DFT results

With PBEsol, we obtain for HfNb₂Mo₃N₆ in P3m1, trigonal an a-axis length of 2.951 Å, a unit-cell parameter c of 16.34 Å, a density ρ of 9.918 g/cc and an avg. NN distance r_NN of 2.158 Å. With PET-OMat-S (machine-learned potential), we obtain for ScGa₂AlN₄ in P3m1, trigonal (+2.4% biaxial strain in the (0001) plane) a volume per atom of 12.6 Å³ per atom. Calculations on KTe in P-62m with HSE06@PBE yield a computed minimum vertical band gap of 1.768 eV. With rigid-ion Morse (force field), we obtain for Sr2ZrTiO6 in Amm2 (remark: doubtful) a volume per atom of 13.3 Å³ per atom. Calculations on cubic TiS2 in Fd-3m (at 6 GPa) with GFN1-xTB (tight binding) yield a lowest Γ-point phonon frequency excluding acoustic modes (imaginary reported as negative) of 66.73 cm^-1. With SevenNet-l3i5 (machine-learned potential), we obtain for ordered CuCl₀.₅I₀.₅ in Pmc2₁, orthorhombic a K_0 of 44 GPa. With rev-vdW-DF2, we obtain for HfPtS₄ in P2/m, monoclinic (-1.5% biaxial strain in the (100) plane) a harmonic mean of the directional hole effective masses of 0.653 m0. With vdW-DF-cx, we obtain for Hf₂AuAl₃ in R3̄m, rhombohedral (-1.2% biaxial strain in the (11-20) plane) a volume per atom of 17.0 Å³ per atom. With optB88-vdW, we obtain for ordered PtS₀.₅Se₁.₅ in Pm, monoclinic (remark: doubtful: it relaxed to a cell whose proportions differ from the given one's by over 8%) a volume per atom of 21.5 Å³ per atom. Calculations on BSb in P6₃/mmc, hexagonal (at 3 GPa) with HSE06 yield a computed bandgap of 0.00 eV. Calculations on PbSi3Ge4 in P3m1 (-3% biaxial strain in the (0001) plane) with PBEsol yield an a-axis length of 3.891 Å, a unit-cell parameter c of 27.43 Å, a density ρ of 5.373 g/cc, an avg. NN distance r_NN of 2.416 Å, a min. Ge–1NN distance of 2.379 Å and a longest Ge–neighbour distance in the first coordination sphere of 2.733 Å. With PBEsol, we obtain for ZrGe in Cmcm a density ρ of 6.549 g/cc, an avg. NN distance r_NN of 2.755 Å, an a-axis length of 3.764 Å, a lattice parameter b of 6.505 Å, a unit-cell parameter c of 6.787 Å and a mean bond length between the Zr site and its 10 nearest neighbours of 3.083 Å. With PBEsol, we obtain for Sr₂HfTiO₆ in Pmm2, orthorhombic (+1.5% uniaxial strain along [100]) an average electron effective mass of 1.31 m0. With PET-MAD-S 1.6 (machine-learned potential), we obtain for In₄PAs₂Sb in Pm, monoclinic an E_form of -0.32 eV/atom. Calculations on elpasolite Cs₂LiLaCl₆ in Fm3̄m, cubic (at 3 GPa) with PBEsol+D3(BJ) yield a volume per atom of 25.8 Å³ per atom. Calculations on bct Sn in I4/mmm with PBEsol yield a N(E) within ~0.2 eV of E_F of 0.514 states/eV per atom, a Fermi velocity averaged over the Fermi surface of 15.49 10⁵ m/s, an elastic constant C11 of 66.36 GPa, an elastic constant C12 of 49.91 GPa, an elastic constant C13 of 54.08 GPa and an elastic constant C33 of 50.05 GPa. Calculations on ordered In₀.₆Al₀.₄As in Imm2, orthorhombic with PBEsol (remark: without LO-TO splitting) yield a maximum zone-center phonon frequency (no LO-TO splitting) of 342 cm^-1. Calculations on Co in Fm-3m with RPBE yield an elastic constant C12 of 156.4 GPa, an elastic constant C44 of 134.7 GPa, a maximum local spin moment of 1.711 μB, a Poisson's ratio (Voigt–Reuss–Hill average) of 0.301, an isotropic aggregate V_P of 5.845 km s⁻¹ and a transverse elastic wave velocity in the polycrystal of 3.119 km s⁻¹. Experiment gives it a C12 of 160 GPa (298 K), a C44 of 92 GPa (298 K) and a Poisson's ratio of 0.337 (β (fcc), 298 K). Experiment gives Co (P63/mmc) a transverse speed of sound of 3000 m/s. Experiment gives Co (cubic close-packed (fcc), nanocrystalline, Fm-3m) an ordered moment of 1.8 μB (film, 21.6 nm, for Co, 300 K, SQUID magnetometry). Experiment gives Co (hcp, P63/mmc) a longitudinal speed of sound of 5730 m/s, or 5.73 km/s (293 K). Calculations on CdCuO₂ in R3m, rhombohedral (-0.5% uniaxial strain along [0001]) with optB86b-vdW yield a net magnetic moment μ of 0.00 Bohr magnetons per atom. Calculations on In₂Al₅P₇ in R3m, rhombohedral with GFN1-xTB (tight binding) yield a volume per atom of 22.9 Å³ per atom. With PBEsol, we obtain for In2PbP2 in Cmcm (-0.8% uniaxial strain along [100]) an energy relative to the unstrained structure of 0.686 meV atom⁻¹ and a σ (uniaxial, tension positive) of -1.016 GPa. Calculations on scheelite SrWO4 in I41/a with PBEsol yield an average electron effective mass of 2.92 m0. With PET-OMat-S (machine-learned potential), we obtain for In₆Se₇ in P2₁/m, monoclinic (at 1.5 GPa) a volume per atom of 26.0 Å³ per atom. In experiments on In6Se7 (P21) at ambient pressure, the volume is 25.55 Å³/atom (diffraction). Calculations on CrSi₂ in P6₄22, hexagonal (-0.75% biaxial strain in the (0001) plane) with PBE (remark: without LO-TO splitting) yield a maximum zone-center phonon frequency (no LO-TO splitting) of 471 cm^-1. When CrSi2 (P6222) is measured, the highest zone-centre phonon is 456 cm⁻¹ (the highest Raman-active mode, at 295 K, by Raman spectroscopy, on a single crystal). Calculations on Ag₅CuSn₂ in Pmm2, orthorhombic with PET-OMAD-S (machine-learned potential) yield a lowest Γ-point phonon frequency excluding acoustic modes (imaginary reported as negative) of 21.41 cm^-1. With PBEsol, we obtain for Cu₃NbTe₂S₂ in Cmm2, orthorhombic an average electron effective mass of 0.95 m0. With PBE, we obtain for ordered Sn₀.₁₈₇₅Si₀.₃₁₂₅Ge₀.₅ in Cm, monoclinic (Cm order with 29% unlike pairs) an E_form of 0.07 eV/atom. Calculations on Mg₂CdZn₃O₆ in Cm, monoclinic (+1% biaxial strain in the (001) plane) with PBE (remark: doubtful: the differences between the cells may be largely numerical noise or rounding) yield an average electron effective mass of 0.20 m0. Calculations on Cu₂InScO₄ in P312, trigonal with MACE-MPA-0+D3(BJ) (machine-learned potential) yield an E_form of -1.87 eV/atom. With LDA, we obtain for Fe in I4/mmm, tetragonal a N(E) within ~0.4 eV of E_F of 1.409 states/eV per atom and a maximum local spin moment of 1.337 μB. When Fe (fcc, Fm-3m) is measured, the ordered moment is 0.7 μB (for Fe, metastable fcc phase). With MACE-MPA-0 (machine-learned potential), we obtain for CuInO₂ in P4mm, tetragonal a volume per atom of 13.4 Å³ per atom. Measurements on CuInO2 (R-3m) find a volume of 13.60 Å³/atom (diffraction). Calculations on Si₂CGe in R3m, rhombohedral (-0.75% uniaxial strain along [11-20]) with GFN1-xTB (tight binding) yield a N(E) within ~0.2 eV of E_F of 0.126 states/eV per atom, an energy relative to the unstrained structure of 0.458 meV atom⁻¹ and a σ (uniaxial, tension positive) of -1.085 GPa.